Calculated properties

DFT (PBEsol) gives CaHfAl5Sb5 [Cm] (+0.5% biaxial strain in the (010) plane) an atomic volume of 22.8 Å3/atom. DFT-LDA predicts that wurtzite boron phosphide (-1% biaxial strain parallel to (0001)) has an atomic volume of 11.1 Å3/atom. When unstrained BP (F-43m) is measured, the volume is 11.68 Å³/atom (diffraction). DFT (PBEsol) predicts that zirconium titanate [Pnc2] has an atomic volume of 11.2 Å3/atom. DFT-LDA predicts that K3Sb [P63/mmc] has an atomic volume of 39.2 Å3/atom. In the lab, it shows a volume of 42.02 Å³/atom (diffraction). DFT (PBEsol) predicts that ZnPbS2 [P3m1] has an atomic volume of 20.4 Å3/atom. MACE-MPA-0 (machine-learned potential) predicts that GeSi11 [Pmm2] (+2% uniaxial strain along [010]) has an atomic volume of 20.9 Å3/atom. CHGNet 0.3.0 (machine-learned potential) predicts that Lu2BiLaO6 [P3m1] (under 2.5 GPa pressure) has an atomic volume of 14.2 Å3/atom. DFT (PBE) gives MoW3Ge2Si6 [C2/m] an atomic volume of 14.1 Å3/atom. DFT (PBEsol) gives beta-NbNO an atomic volume of 10.5 Å3/atom. When it is measured, the volume is 10.65 Å³/atom (diffraction). PET-OMat-S (machine-learned potential) gives nickel monosilicide [P6_3/mmc] (starting prototype: NiAs) an atomic volume of 12.8 Å3/atom. Experiment gives NiSi (Pnma) a volume of 12.10 Å³/atom (diffraction). MACE-MPA-0 (machine-learned potential) predicts that Zr2Hf3N5 [R-3m] has an atomic volume of 11.9 Å3/atom. MACE-MPA-0 (machine-learned potential) predicts that In2Sc4GaN7 [Imm2] has an atomic volume of 11.7 Å3/atom. DFT-LDA predicts that rock-salt tin selenide [Fm-3m] has an atomic volume of 25.6 Å3/atom. Experimentally, it has a volume of 27.27 Å³/atom (diffraction). PET-OMAD-S+D3(BJ) (machine-learned potential) gives ZrHfCl8 [P2] an atomic volume of 25.5 Å3/atom. DFT-LDA predicts that SnCuAg2 [P3m1] (under 6 GPa pressure) has an atomic volume of 16.2 Å3/atom. GFN1-xTB (tight binding) gives IrRu3O8 [Cmmm] an atomic volume of 10.8 Å3/atom. AM05 predicts that Ta2Ti [Fd-3m] (remark: doubtful) has an atomic volume of 18.4 Å3/atom. DFT (PBEsol) gives In2CuCoLi4 [R3m] (+0.75% biaxial strain parallel to (11-20)) an atomic volume of 14.8 Å3/atom. DFT (PBE) gives Sn4WTi [Fdd2] an atomic volume of 22.0 Å3/atom. DFT (PBE) gives Ti2CN [Pmm2] (+2.4% biaxial strain parallel to (100)) an atomic volume of 10.7 Å3/atom. r2SCAN+rVV10 predicts that γ-InSe [R3m] (+1% biaxial strain in the (0001) plane) has an atomic volume of 29.8 Å3/atom. MACE-MPA-0 (machine-learned potential) predicts that CoTa2O6 [P42/mnm] has an atomic volume of 11.8 Å3/atom. Measurements on it find a volume of 11.43 Å³/atom (diffraction). DFT (PBEsol) predicts that Re3N [P-6m2] (+2% biaxial strain in the (11-20) plane) has an atomic volume of 12.4 Å3/atom. vdW-DF2 gives Ti4CrN5 [Immm] an atomic volume of 10.1 Å3/atom.